Cd1 Pd3 (space group Pm3̄m)
functional: DFT-HSE06
density of states within about 0.2 eV of the Fermi level: 0.628 states/eV per atom
mean Fermi velocity: 5.891 10⁵ m/s

Ge1 Pb1 Si3 (space group Imm2)
functional: WC
density of states within about 0.2 eV of the Fermi level: 0.041 states/eV per atom

D019 Fe3Ga (space group P63/mmc), spins parallel
functional: PBEsol+SOC
density of states within about 0.2 eV of the Fermi level: 0.741 states/eV per atom
largest spin moment on one atom: 2.148 μB
largest orbital moment on one atom, in size: 0.051 μB
experiment: Fe3Ga (Fm-3m): ordered moment 1.7 μB (for Fe)

Ni2 Ti3 Zn1 (space group P4/mmm)
functional: mBEEF
density of states within about 0.2 eV of the Fermi level: 1.242 states/eV per atom

Cu1 K2 Na2 Pd1 S4 (space group Cm)
functional: BEEF-vdW
density of states within about 0.2 eV of the Fermi level: 0.276 states/eV per atom

Co1 Fe1 La1 (space group Imma)
functional: GAM
density of states within about 0.2 eV of the Fermi level: 1.087 states/eV per atom
spin polarisation near the Fermi level: -59.79 %
largest spin moment on one atom: 2.663 μB

Au1 Ba2 Ir1 (space group R3m), (0001)-plane biaxial strain: -1.2%
functional: mTASK
remark: doubtful: the average over energy may be far from the value at the Fermi level itself, and can even change the other way
density of states within about 0.2 eV of the Fermi level: 0.563 states/eV per atom

LaMn2GeSi (space group I4mm), +1.5% biaxial strain in the (001) plane
functional: DFT-PBEsol
density of states within about 0.2 eV of the Fermi level: 0.635 states/eV per atom
spin polarisation near the Fermi level: -18.17 %
largest spin moment on one atom: 1.908 μB
magnetocrystalline anisotropy (positive for an easy axis): 0.390 meV/atom
magnetocrystalline anisotropy per volume (positive for an easy axis): 3.637 MJ/m³
orbital moment of the most magnetic element: 0.029 μB

Ge6 Nb1 V2 (space group C222)
functional: OFR2
density of states within about 0.2 eV of the Fermi level: 0.538 states/eV per atom

Pd2NiSn (space group P4/mmm)
functional: DFT-HSE06
density of states within about 0.2 eV of the Fermi level: 0.313 states/eV per atom
mean Fermi velocity: 2.784 10⁵ m/s

Y6CoBiSb (space group P-6), +3% biaxial strain in the (10-10) plane, other dimensions held
functional: DFT-r2SCAN
remark: doubtful: the average over energy may be far from the value at the Fermi level itself, and can even change the other way
density of states within about 0.2 eV of the Fermi level: 1.234 states/eV per atom

Ti3S2Se2Te2 (space group P3m1)
functional: rev-vdW-DF2
density of states within about 0.2 eV of the Fermi level: 0.708 states/eV per atom

N5 Ti1 Y4 (space group I4/m)
functional: DFT-r2SCAN
density of states within about 0.2 eV of the Fermi level: 0.194 states/eV per atom

MnCoP (space group P-62m), on the lattice of MnRhP
functional: HSE12s
density of states within about 0.2 eV of the Fermi level: 0.526 states/eV per atom
spin polarisation near the Fermi level: -45.07 %
largest spin moment on one atom: 4.465 μB

LaFeSi3 (space group I4mm), -3% uniaxial strain along [110]
functional: DFT-HSE06
density of states within about 0.2 eV of the Fermi level: 0.313 states/eV per atom

Au1 Cu2 In1 (space group P4/mmm)
functional: DFT-PBEsol
density of states within about 0.2 eV of the Fermi level: 0.285 states/eV per atom
mean Fermi velocity: 11.25 10⁵ m/s
shear modulus (Hill average): 37.34 GPa
Young's modulus (Hill average): 102.7 GPa
elastic constant C11: 182.1 GPa
elastic constant C12: 111.3 GPa